Formula & Symmetry & System & Theory & Remark & Result & experiment \\
\hline
rhombohedral V2TiC2 & R-3m, rhombohedral & - & GGA-PBEsol & - & lowest optical phonon at the zone centre (negative if imaginary) 163.6 cm⁻¹ & - \\
orthorhombic Ir5Cr & Cmmm, orthorhombic & - & r²SCAN+rVV10 & - & volume 13.8 Å³ per atom & - \\
monoclinic InB3As2SbP & Pm, monoclinic & - & PET-MAD-S 1.6 (machine-learned potential) & - & volume 19.0 Å³ per atom & - \\
tetragonal Ag3Co4Ti & I4/mmm, tetragonal & - & EAM (force field) & without LO-TO splitting & top optical phonon 279 cm⁻¹ & - \\
tetragonal CuCsCl2 & P4/nmm, tetragonal & - & DFT-LDA & - & mean electron mass 0.52 electron masses & - \\
Sr2SiS4 & Ama2 & - & PET-OMAD-S (machine-learned potential) & - & lowest optical phonon at the zone centre (negative if imaginary) 40.78 cm⁻¹ & - \\
tetragonal HgLiRbSe2 & I-4m2, tetragonal & - & GGA-PBEsol & without LO-TO splitting & top optical phonon 286 cm⁻¹ & - \\
monoclinic TaBiBa2O6 & C2/m, monoclinic & -2% uniaxial strain along [001] & GGA-PBEsol & - & computed band gap 2.35 eV & TaBiBa2O6 (R-3): band gap 3.2 eV (film, 40 nm, optical absorption) \\
cubic gallium tantalate & F-43m, cubic & - & DSH & - & computed band gap 9.33 eV & GaTaO4 (P2/c): band gap 4.61 eV (powder, diffuse reflectance) \\
ScSbFe2O6 & R3 & - & optB86b-vdW & not the ground state & net moment 0.80 μB per atom & - \\
CsRbK4Te2H2 & I4/mmm & -4.5% uniaxial strain along [110], other dimensions held & DFT-LDA & - & computed band gap 2.04 eV & - \\
orthorhombic Sn2HfGeO8 & Imm2, orthorhombic & - & HSE & - & computed smallest direct gap 3.554 eV & - \\
antiperovskite SnCa3O & Pm-3m, cubic & - & B1WC & - & volume 21.8 Å³ per atom & volume 22.59 Å³/atom (diffraction) \\
orthorhombic Zn2HgTe3 & Imm2, orthorhombic & - & DFT-LDA & - & lowest optical phonon at the zone centre (negative if imaginary) 33.02 cm⁻¹ & - \\
tetragonal Mn3Ti2Y & P4/mmm, tetragonal & - & PBEsol+SOC & doubtful & density of states within about 0.2 eV of the Fermi level 1.378 states/eV per atom; largest spin moment on one atom 2.855 μB; largest orbital moment on one atom, in size 0.009 μB & - \\
Cd5SeTe4 & R3m & -2% biaxial strain in the (0001) plane & HSE & - & computed smallest direct gap 1.193 eV; energy relative to the unstrained cell 6.520 meV/atom; mean in-plane stress, positive in tension -1.558 GPa & unstrained Cd5SeTe4 (alloy, F-43m): band gap 1.43 eV (photoluminescence) \\
tetragonal LaCaBa2Sb2 & P-4m2, tetragonal & - & r²SCAN & doubtful: the average over energy may be far from the value at the Fermi level itself, and can even change the other way & density of states within about 0.2 eV of the Fermi level 1.405 states/eV per atom & - \\
monoclinic BiYNa2Te4 & P2/m, monoclinic & +2% biaxial strain in the (100) plane & GW (G0W0 from r²SCAN) & - & computed band gap 1.98 eV & - \\
monoclinic Zn2Hg2Se3Te & Pm, monoclinic & - & mBJ & - & computed band gap 0.87 eV & - \\
tetragonal In4Sr & I4/mmm, tetragonal & - & PET-MAD-S 1.6 (machine-learned potential) & without LO-TO splitting & top optical phonon 177 cm⁻¹ & - \\
Ir2RhCu & Pmm2 & - & WC & - & density of states within about 0.2 eV of the Fermi level 1.046 states/eV per atom; mean Fermi velocity 3.395 10⁵ m/s & - \\
chalcopyrite copper aluminum sulfide & - & +1% uniaxial strain along [001] & r²SCAN+D3(BJ) & - & lowest optical phonon at the zone centre (negative if imaginary) 82.77 cm⁻¹; mean electronic relative permittivity 6.023; long-wavelength refractive index (mean over directions) 2.454; birefringence (extraordinary less ordinary index) -0.008 & unstrained CuAlS2 (chalcopyrite, I-42d): refractive index 2.4 \\
monoclinic Au2N2C2SO & Pm, monoclinic & - & PET-OMat-S+D3(BJ) (machine-learned potential) & without LO-TO splitting & top optical phonon 2235 cm⁻¹ & - \\
orthorhombic Mo3C & Immm, orthorhombic & - & SCAN+rVV10 & - & density of states within about 0.2 eV of the Fermi level 0.663 states/eV per atom; mean Fermi velocity 4.639 10⁵ m/s & - \\